Calculated properties

Formula, Space group, System, Theory, Volume per atom [Å³ per atom], experiment
RhNiCu, I4mm, +1% biaxial strain in the (001) plane, PBE, 12.5, -
Te1 Zn1, "F-43m, no. 216", +0.8% biaxial strain in the (001) plane, PBE+D3(BJ), 28.4, unstrained Te1 Zn1 (F-43m): volume = 28.22 Å³/atom (diffraction)
Hf1 N7 Ti4 V2, "R3m, no. 160", -, SevenNet-l3i5 (machine-learned potential), 9.6, -
Ag3AsS3, C2/c, -2% uniaxial strain along [001], r2SCAN, 21.6, unstrained Ag3AsS3 (C2/c): volume = 21.53 Å³/atom (diffraction)
R8 Si, R-3, -, r2SCAN, 18.2, "Si (Fd-3m): volume = 20.02 Å³/atom (298 K, diffraction)"
Hf2 Pt2 S7 Se1, "Cm, no. 8", -, PBEsol, 20.6, -
Ge2 Hf1 O8 Si1, "Cmm2, no. 35", -, LDA, 9.7, -
In1 N4 Sc2 Y1, "I-4m2, no. 119", -1% biaxial strain in the (001) plane, PET-OMAD-S+D3(BJ) (machine-learned potential), 11.9, -
Cl1 Cs2 F1, "R-3m, no. 166", -1.2% biaxial strain in the (0001) plane, r2SCAN, 33.7, -
O9 Te1 W2, "Cm, no. 8", -, PBE, 15.2, -
Ge6 Si5 Sn1, "P3m1, no. 156", -, r2SCAN, 22.4, -
Cl10 Co1 Cs6 Zn1, "I-42m, no. 121", -1.6% uniaxial strain along [110], PET-OMat-S (machine-learned potential), 36.3, -